According to PBE0, wolframite NiO4W has a mean atomic volume of 11 Å³ per atom. In experiments on NiO4W (P2/c), the volume is 10.65 Å³/atom (diffraction).
At the GGA-PBEsol level, rock-salt ClNa (Fm-3m, cubic) shows a mean atomic volume of 22 Å³ per atom. When it is measured, the volume is 21.99 Å³/atom (293 K, diffraction).